First-principles data

CdHgTl2Cl2 (P-4m2) by DFT-HSE06 => calculated band-gap energy 0.0 eV
Cu2CdSiSSe3 (Cm), -1.6% [100] uniaxial strain by PBE0 => calculated band-gap energy 2.4 eV
lanthanum diarsenide (P21/c) by DFT-HSE06 => calculated band-gap energy 0.4 eV
GaPS2Se2 (C2) by DD-RSH-CAM => calculated band-gap energy 3.3 eV
CaMg2Ag4 (I4/mmm) by HSE12s => calculated band-gap energy 0.0 eV
Na2ZnSiS2Se2 (Fmm2), biaxial ε∥ = -1.2%, (010) plane by WC => calculated band-gap energy 1.0 eV
HfNi2Ga (Immm) by DFT-HSE06 => calculated band-gap energy 0.0 eV
Ga4N2PAs (R3m), on the lattice of Al4N2PAs by HISS => calculated band-gap energy 0.0 eV
Ga3PAsBi (Imm2) by DFT-HSE06 => calculated band-gap energy 0.3 eV
beta-copper(I) tetraiodomercurate(II) by DFT-HSE06 => calculated band-gap energy 1.9 eV; vs experiment: Cu2HgI4 (I-42m): band gap 1.96 eV (film, optical measurement)
Cd4BeS5 (I-4m2) by DFT-HSE06 => calculated band-gap energy 2.4 eV
Si5C2Ge3 (Cm) by optB86b-vdW => calculated band-gap energy 0.0 eV
Cr3C (Immm) by HSEsol => calculated band-gap energy 0.0 eV
RbBaAs (F-43m), keeping the RbBaP lattice by SCAN0 => calculated band-gap energy 2.3 eV
BaCrNiAs2 (I-4m2), biaxial ε∥ = +3.6%, (100) plane by DFT-HSE06 (remark: doubtful) => calculated band-gap energy 0.0 eV
BeCdSe2 (P-4m2) by B3PW91 => calculated band-gap energy 2.8 eV